With MS-PBEl, we obtain for ordered MgSe0.5Te0.5 (space group P-4m2) a computed direct band gap of 2.552 eV.
Calculations on Mg5ZnO6 (space group P-4m2) (external pressure of 1.5 GPa) with HSE06 yield a computed direct band gap of 3.997 eV.
Calculations on Ge2SSe3 (space group P-1) (on the lattice of Hf2SSe3) with r2SCAN+rVV10 (remark: doubtful: the gap is so narrow that the bands may be crossed or inverted) yield a computed direct band gap of 0.202 eV.
With MS-PBEl, we obtain for Al5P2As2Sb (space group Imm2) (at 6 GPa) a computed direct band gap of 1.153 eV.
Calculations on MgTa2O6 (magnesium ditantalate) (space group Amm2) with HISS yield a computed direct band gap of 6.408 eV, a Voigt–Reuss–Hill shear modulus of 19.70 GPa, a Young's modulus E in the Hill approximation of 53.64 GPa, a Hill-averaged Poisson ratio of 0.361, an aggregate compressional wave velocity VP of 4.166 km/s and a polycrystalline transverse sound velocity of 1.941 km/s. In experiments on MgTa2O6 (P42/mnm), the band gap is 4.28 eV (absorption edge in optical transmission).
Calculations on Li2GeSe2Te (space group Imm2) (-1.5% (001) biaxial strain) with HISS+SOC yield a computed direct band gap of 2.343 eV.
With HSE06, we obtain for BaScCuSe3 (space group Cmcm) a computed direct band gap of 1.755 eV.
With r2SCANh, we obtain for Cs2PdF6 (space group P-3m1) a computed direct band gap of 3.871 eV.
Calculations on RbYIn2F6 (space group R3) (external pressure of 6 GPa) with DD-RSH-CAM yield a computed direct band gap of 5.032 eV.
With DD-RSH-CAM, we obtain for cobalt triantimonide skutterudite (external pressure of 1 GPa) a computed direct band gap of 1.089 eV. Experimentally, CoSb3 (skutterudite, Im-3) at ambient pressure has a band gap of 0.2 eV (approximate).
Calculations on Cs2AlH5 (space group P4/mmm) with DSH yield a computed direct band gap of 5.215 eV.
With PBEsol, we obtain for Sc2Ga3N5 (space group Imm2) a computed direct band gap of 2.553 eV.